Simulation summary

## CsAg4Se3 in P4/mmm, N atom occupying a Se lattice site (NSe) (4-fold site), 1 in 12
LDA results
substitution energy: 3.6 eV

## L12 La3In in Pm-3m, (111) face, 11.7 Å film
PBEsol results
remark: doubtful: it includes the strain energy of another functional's geometry
surface energy: 1.0 J/m²

## 3C-carborundum
PBE results
volume: 11 Å³ per atom
measured: volume = 10.35 Å³/atom (diffraction)

## NiAl2 in Immm, (001) face, 12.0 Å film
PBE results
work function: 4.1 eV

## SnGeSeTe in Amm2
PBE results
remark: doubtful: so small a gap may close between the k-points
calculated band gap: 0.0 eV

## SbNbSe4 in P2/m, sheet, 1 layer
MACE-MPA-0 (machine-learned potential) results
remark: doubtful: it includes the strain energy of another functional's geometry
formation energy: -0.5 eV per atom

## CoPd in C2/m, (001) face, 8.7 Å film
r2SCAN results
remark: doubtful: it includes the strain energy of another functional's geometry
surface energy: 1.7 J/m²

## PbSnO2 in Pmm2, sheet, 1 layer
LDA results
remark: doubtful
ionization potential: 4.8 eV